DFT (r2SCAN) gives YGe3 in P6_3/mcm a net spin moment of 0.00 Bohr magnetons per atom.
r²SCAN+rVV10 predicts that CsLiHfTe3 in Cmcm has a shear modulus of elasticity of 19 GPa and a modulus of elasticity in tension of 46 GPa.
r²SCAN+rVV10 gives Al14Sb17 in R3m a bulk modulus B of 50 GPa.
DFT (r2SCAN) predicts that BaLaHf2N4 in P4mm has a crystallographic density Dx of 8.42 g cm⁻³, an E_hull (compound itself excluded from the hull) of 105 meV/atom, a cohesive energy per atom of 6.30 eV per atom and a DOS at EF of 0.38 per eV per atom.
r²SCANh predicts that Mg6Nb5O17(PO4) in P1 has a crystallographic density Dx of 3.97 g cm⁻³ and an E_hull (compound itself excluded from the hull) of 63 meV/atom.
DFT (r2SCAN) predicts that ZrO2 in P2_1/m has a shear modulus of elasticity of 74 GPa and a modulus of elasticity in tension of 193 GPa. When ZrO2 (baddeleyite, P21/c) is measured, the shear modulus is 97 GPa. When ZrO2 (phase not stated) is measured, the Young's modulus is 205 GPa (298 K).
DFT (r2SCAN) gives delafossite PrCuO2 a shear modulus of elasticity of 27 GPa and a modulus of elasticity in tension of 76 GPa.
DFT (r2SCAN) gives Tl2WO6 in P42/mnm a bulk modulus B of 161 GPa.
r²SCAN+rVV10 predicts that Sc4Hf3S12 in C2/m has a volume per atom of 21.8 Å^3/atom.
DFT (r2SCAN) gives BaAl2HfO6 in P-1 an E_form of -3.45 eV per atom.
DFT (r2SCAN) gives Ba3ZnO in Pnma a net spin moment of 0.00 Bohr magnetons per atom.
r²SCAN+U (on a learned potential's structures, which DFT didn't relax again where its forces were small, with any size correction from that potential's own relaxations) gives ZnNiGeO4 in Imma (ion: O, by: vacancy, directions: 1) (remark: here with no correction for the supercell's size) a diffusion barrier of oxygen vacancies along the easiest route of 1.24 eV.
hybrid DFT (HSE06) predicts that dolomite-type MgSn(BO3)2 has a volume per atom of 9.6 Å^3/atom. As measured, MgSn(BO3)2 (R-3) has a volume of 9.55 Å³/atom (diffraction).
r²SCAN+rVV10 gives the (010) face of NbNiSe2 in Pmna (nonmagnetic calculation) a work function Φ of 4.97 eV.
DFT (r2SCAN) gives KBaHfWO5N in Imm2 a bulk modulus B of 140 GPa.
DFT (r2SCAN) predicts that CsNaSbClF6 in Cmc2_1 has a crystallographic density Dx of 4.01 g cm⁻³, an E_hull (compound itself excluded from the hull) of 73 meV/atom and a cohesive energy per atom of 3.68 eV per atom.
r²SCANh predicts that TlCuMg17Cd5S24 in P1 has a calculated band gap including spin-orbit coupling of 1.64 eV and an E_hull (compound itself excluded from the hull) of 36 meV/atom.
r²SCAN+rVV10 predicts that CaIr2B2 in Fddd has a volume per atom of 14.6 Å^3/atom. In the lab, it shows a volume of 14.59 Å³/atom (diffraction).
DFT (r2SCAN) gives the (3-2-12) face of Rh3Zn4 in R-3 a work function Φ of 4.73 eV.
G0W0 with spin-orbit coupling gives SrPbS2 in R-3m a calculated energy band gap of 2.40 eV.
r²SCAN+U+rVV10 predicts that VO(HCO2)2 in P4212 (remark: the magnetic order is undecided) has a net spin moment of 0.10 Bohr magnetons per atom.
r²SCAN+rVV10 gives Mn(SO4)(SeO3) in P-3 a shear modulus of elasticity of 31 GPa and a modulus of elasticity in tension of 73 GPa.
hybrid DFT (HSE06) gives Hg2HfBr6 in P-1 a calculated Eg^dir of 3.28 eV and a calculated band gap including spin-orbit coupling of 3.01 eV.
hybrid DFT (HSE06) predicts that Li2Nb4O11 in C2/c has a calculated Eg^dir of 4.37 eV.